[MACE-MPA-0 (machine-learned potential)] HgAl₄As₄S [R3m]: modulus of rigidity (Hill average) = 28.47 GPa, VRH Young's modulus = 75.47 GPa, elastic modulus C11 = 115.3 GPa, elastic modulus C12 = 51.50 GPa, elastic modulus C13 = 46.59 GPa, elastic modulus C33 = 129.1 GPa
[PBEsol] HfNbTa2Ge2 [Cmcm], at 2.5 GPa: D(E) averaged from about 0.4 eV below to about 0.4 eV above EF = 0.467 states/eV per atom
[PBEsol] Pd₅AuCu₂ [I4/mmm]: D(E) averaged from about 0.2 eV below to about 0.2 eV above EF = 0.895 states/eV per atom, modulus of rigidity (Hill average) = 54.31 GPa, VRH Young's modulus = 148.8 GPa, elastic modulus C11 = 284.2 GPa, elastic modulus C12 = 117.2 GPa, elastic modulus C13 = 171.2 GPa
[PET-OMat-S (machine-learned potential)] Cd₂Sn₂P₃Sb [C2]: E_form = -0.07 eV/atom
[PET-MAD-S 1.6 (machine-learned potential)] Nb₈AlGaGe₂ [P422]: K0 = 161 GPa
[r2SCAN+rVV10] SnGe₃O₄ [P1], +1.5% biaxial strain in the (001) plane: strain energy = 1.548 meV per atom, mean biaxial stress (tension positive) = 0.978 GPa
[PBEsol] alpha-PbO2-type germania, -0.75% biaxial strain in the (001) plane: softest optical mode frequency at q = 0 (negative if unstable) = 192.3 cm-1, relative permittivity εr (electronic contribution, averaged over directions) = 4.543, isotropically averaged refractive index n(λ → ∞) = 2.131 [lab value: unstrained GeO2 (P42/mnm): electronic permittivity = 4.1 (in the basal plane); unstrained GeO2 (quartz, P3121): refractive index = 1.735]
[SG4] Ag₂ZnAsS₄ [I4̄2m], on the lattice of Cu2ZnAsS4: calculated band gap = 0.00 eV
[LDA] Zr₂Co [I4/mmm]: mean atomic volume = 17.1 Å³ per atom [lab value: Zr2Co (I4/mcm): volume = 18.62 Å³/atom (diffraction)]
[SevenNet-l3i5 (machine-learned potential)] La₂CuO₂ [I4/mmm]: E_form = -2.26 eV/atom
[TPSSh] Mg2ZnSSe2 [Imm2]: mean atomic volume = 24.0 Å³ per atom
[DD-RSH-CAM] CsYS₂ [P6₃/mmc]: calculated band gap = 3.81 eV